Calculated properties

Q: What does PBE+D3(BJ) give for tetragonal ordered GaP0.25As0.75 in P-4m2?
A: The ΔE_f is -0.34 eV atom⁻¹.

Task: estimate the PBEsol result for rhombohedral FeO in R-3m.
Answer: ΔE_f -0.94 eV atom⁻¹
In experiments on FeO (Fm-3m), the formation enthalpy is -272 kJ/mol (powder, tabulated thermochemical value).

Task: estimate the TPSS result for GeSb2Te4 in I-4m2 (remark: doubtful: it includes the strain energy of another functional's geometry).
Answer: ΔE_f -0.01 eV atom⁻¹
Experiment gives GeSb2Te4 (phase not stated) a formation enthalpy of -92 kJ/mol.

Q: What does PBEsol give for tetragonal Co2Ag in I4/mcm?
A: The ΔE_f is 0.80 eV atom⁻¹.

Task: estimate the PW91 result for orthorhombic HfSnS4 in Pmmn (remark: doubtful: it includes the strain energy of another functional's geometry).
Answer: ΔE_f -0.86 eV atom⁻¹

Q: What does AM05 give for monoclinic Mn3FeF8 in P2/m?
A: The ΔE_f is -2.25 eV atom⁻¹.

Q: What does PBE give for GeSb in F-43m?
A: The ΔE_f is 0.28 eV atom⁻¹.

Task: estimate the PET-OMat-S (machine-learned potential) result for monoclinic Fe3Co3PtNi5 in Pm.
Answer: ΔE_f -0.09 eV atom⁻¹

Task: estimate the PBEsol result for orthorhombic TaSbO5 in Amm2.
Answer: ΔE_f -2.11 eV atom⁻¹

Task: estimate the PET-OMAD-S (machine-learned potential) result for ScZn2 in I4/mmm.
Answer: ΔE_f -0.28 eV atom⁻¹

Task: estimate the r²SCAN result for orthorhombic BiP3Se2Te4 in Imm2 (remark: doubtful: it includes the strain energy of another functional's geometry).
Answer: ΔE_f 0.25 eV atom⁻¹

Task: estimate the PET-OMAD-S (machine-learned potential) result for SbBN2 in P3m1.
Answer: ΔE_f 0.28 eV atom⁻¹

Q: What does PET-OMat-S (machine-learned potential) give for In6PSb5 in P-4m2?
A: The ΔE_f is -0.11 eV atom⁻¹.

Task: estimate the PBEsol result for monoclinic ordered Zr0.5Ti0.5Si0.5Ge0.5 in Pm.
Answer: ΔE_f -0.83 eV atom⁻¹

Q: What does LDA give for trigonal VZrSSe3 in P3m1 (remark: doubtful: it includes the strain energy of another functional's geometry)?
A: The ΔE_f is -1.05 eV atom⁻¹.

Q: What does PBE give for tetragonal HfZr2Se6 in I4/mmm?
A: The ΔE_f is -1.00 eV atom⁻¹.

Q: What does PET-OMat-S (machine-learned potential) give for CsCl-type IrAl?
A: The ΔE_f is -0.95 eV atom⁻¹.
In the lab, it shows a formation enthalpy of -185.5 kJ/mol (powder, direct synthesis calorimetry).

Task: estimate the LDA result for rhombohedral HgSnSe2 in R-3m (remark: doubtful: it includes the strain energy of another functional's geometry).
Answer: ΔE_f -0.26 eV atom⁻¹

Task: estimate the PET-OMAD-S (machine-learned potential) result for rhombohedral SbBiSeTe2 in R3m (remark: doubtful: it includes the strain energy of another functional's geometry).
Answer: ΔE_f -0.24 eV atom⁻¹

Q: What does PBE give for CdZn5O6 in P3m1?
A: The ΔE_f is -1.32 eV atom⁻¹.

Q: What does PBE give for monoclinic ZnWO3 in C2/m?
A: The ΔE_f is -1.61 eV atom⁻¹.

Task: estimate the PET-OMAD-S (machine-learned potential) result for cubic Na3PSe4 in I-43m.
Answer: ΔE_f -0.74 eV atom⁻¹

Q: What does PET-OMAD-S (machine-learned potential) give for trigonal MoReSTe3 in P3m1 (remark: doubtful: it includes the strain energy of another functional's geometry)?
A: The ΔE_f is -0.10 eV atom⁻¹.

Task: estimate the MACE-MPA-0+D3(BJ) (machine-learned potential) result for orthorhombic Ba2In2O5 in Ima2.
Answer: ΔE_f -2.27 eV atom⁻¹